According to DFT-LDA, ordered CdS$_{0.5}$Se$_{0.5}$(100) [Pmmn] (9.7 Å thick film) has a DOS within ~0.2 eV of E$_F$ of 0.252 states/eV per atom.
At the MS-PBEl level, the (100) surface of Pt2CuGa [I4/mmm] (9.9 Å film) (remark: doubtful) shows a DOS within ~0.2 eV of E$_F$ of 0.425 states/eV per atom.
According to HISS, Ti$_2$MnIn(110) [P4/mmm] (4.3 Å thick film) has a DOS within ~0.2 eV of E$_F$ of 0.397 states/eV per atom.
At the r2SCAN meta-GGA level, Sr$_3$Au$_2$Sn(110) [P4/mmm] (5.4 Å thick film) (remark: doubtful) shows a DOS within ~0.2 eV of E$_F$ of 0.614 states/eV per atom.
According to DFT (PBEsol), Mo3Ru2Ni [P-6m2] has a DOS within ~0.2 eV of E$_F$ of 0.852 states/eV per atom, an arithmetic mean of the Voigt and Reuss shear moduli of 110.5 GPa, a polycrystalline Young's modulus (Hill) of 293.4 GPa, an elastic stiffness c11 of 421.7 GPa, an elastic stiffness c12 of 242.6 GPa and an elastic stiffness c13 of 178.8 GPa.
At the HSE06 hybrid DFT level, Zr$_2$In(001) [C2/m] (13.8 Å thick film) shows a DOS within ~0.2 eV of E$_F$ of 0.685 states/eV per atom.
According to DFT (PBEsol), Mg$_2$RuIn(0001) [P6$_3$/mmc] (12.5 Å thick film) has a DOS within ~0.2 eV of E$_F$ of 0.702 states/eV per atom.
At the r²SCAN+rVV10 level, Co2Pt2NiAl [C2/m] shows a DOS within ~0.2 eV of E$_F$ of 0.707 states/eV per atom, a spin polarization P close to the Fermi level of -53.92 % and a maximum site-projected spin moment of 2.026 μ_B.
According to HISS+SOC, Nb$_2$WS$_4$Se$_2$ [Cm] has a DOS within ~0.2 eV of E$_F$ of 0.455 states/eV per atom.
At the WC level, Y$_4$Ag(101) [I4/mmm] (10.4 Å thick film) shows a DOS within ~0.2 eV of E$_F$ of 1.563 states/eV per atom.
At the HISS+SOC level, VHfTaC$_3$(100) [I4mm] (6.3 Å thick film) shows a DOS within ~0.2 eV of E$_F$ of 0.353 states/eV per atom.
At the DFT (PBEsol) level, CoNi2 [C2/c] shows a DOS within ~0.2 eV of E$_F$ of 1.097 states/eV per atom, a spin polarization P close to the Fermi level of -71.69 %, an arithmetic mean of the Voigt and Reuss shear moduli of 118.5 GPa, a polycrystalline Young's modulus (Hill) of 304.3 GPa, a maximum site-projected spin moment of 1.727 μ_B and a Poisson's ratio (Hill) of 0.284.
At the DFT-LDA level, a (100) film of BaAu2InSn (about 9 Å thick, with Pd for the outermost Au) (remark: doubtful) shows a DOS within ~0.2 eV of E$_F$ of 0.724 states/eV per atom.
According to DFT-LDA, a (111) film of MoO2 (about 8 Å thick, with Se for the outermost O) has a DOS within ~0.2 eV of E$_F$ of 0.603 states/eV per atom, a spin polarization P close to the Fermi level of -7.80 % and a maximum site-projected spin moment of 1.383 μ_B.
According to DFT (PBEsol), Heusler TiNi$_2$Sn(110) (6.4 Å thick film) has a DOS within ~0.2 eV of E$_F$ of 0.992 states/eV per atom.
At the SOGGA level, Heusler NbCo$_2$Al [Fm$\bar{3}$m] shows a DOS within ~0.2 eV of E$_F$ of 0.353 states/eV per atom, a mean Fermi velocity ⟨v$_F$⟩ of 3.067 10⁵ m/s, a spin polarization P close to the Fermi level of 50.84 % and a maximum site-projected spin moment of 1.003 μ_B. As measured, NbCo2Al (Fm-3m) has an ordered moment of 0.67 μB (for Co).
According to WC, NbNi$_2$ [Cmcm] has a DOS within ~0.2 eV of E$_F$ of 0.699 states/eV per atom.
According to HSE06 hybrid DFT, Ta$_2$NbMo$_8$(001) [C2/m] (20.5 Å thick film) has a DOS within ~0.2 eV of E$_F$ of 0.457 states/eV per atom.
At the WC level, Pb$_2$CdSSe$_2$ [I4mm] shows a DOS within ~0.2 eV of E$_F$ of 0.074 states/eV per atom.
According to N12, a (010) film of SrAg2In5 (about 12 Å thick (on the ordered crystal's own axes), with Pb for the outermost In) has a DOS within ~0.2 eV of E$_F$ of 0.447 states/eV per atom.
At the MVS level, AuAgIn(110) [I4mm] (7.6 Å thick film) shows a DOS within ~0.2 eV of E$_F$ of 0.393 states/eV per atom.
According to OFR2, Sc$_4$ZrPd$_5$ [P4/mmm] has a DOS within ~0.2 eV of E$_F$ of 0.770 states/eV per atom.
According to HSE06 hybrid DFT, the (100) surface of TaNb2CrN2 [P4/nmm] (6.1 Å film) has a DOS within ~0.2 eV of E$_F$ of 0.583 states/eV per atom.
At the DFT (PBEsol) level, YIrPtSi$_2$(100) [P4/nmm] (4.1 Å thick film) shows a DOS within ~0.2 eV of E$_F$ of 0.785 states/eV per atom.
According to DFT (PBEsol), BaMg [P4/mmm] has a DOS within ~0.2 eV of E$_F$ of 0.860 states/eV per atom and a mean Fermi velocity ⟨v$_F$⟩ of 4.948 10⁵ m/s.
At the r2SCAN meta-GGA level, TiV$_3$ [P4/nmm] shows a DOS within ~0.2 eV of E$_F$ of 1.648 states/eV per atom.
According to r2SCAN meta-GGA, the (100) surface of BaAuIn3 [I4mm] (9.5 Å film) has a DOS within ~0.2 eV of E$_F$ of 0.560 states/eV per atom.
At the optB88-vdW level, CoV(110) [Pm$\bar{3}$m] (10.1 Å thick film) shows a DOS within ~0.2 eV of E$_F$ of 1.226 states/eV per atom, a spin polarization P close to the Fermi level of 48.42 % and a maximum site-projected spin moment of 1.177 μ_B.
At the r²SCAN+SOC level, the (001) surface of SrIrIn2 [Cmcm] (4.0 Å film) shows a DOS within ~0.2 eV of E$_F$ of 0.756 states/eV per atom.
According to vdW-DF-C09, La$_3$BiS$_2$(11$\bar{2}$0) [P$\bar{3}$m1] (6.4 Å thick film) has a DOS within ~0.2 eV of E$_F$ of 0.444 states/eV per atom.
According to DFT (PBEsol), a (101) film of Y4ZnAl (about 10 Å thick, with Sc for the outermost Y) has a DOS within ~0.2 eV of E$_F$ of 1.302 states/eV per atom.
According to r²SCAN+rVV10, TaRu [Cmmm] has a DOS within ~0.2 eV of E$_F$ of 0.793 states/eV per atom and a mean Fermi velocity ⟨v$_F$⟩ of 4.674 10⁵ m/s.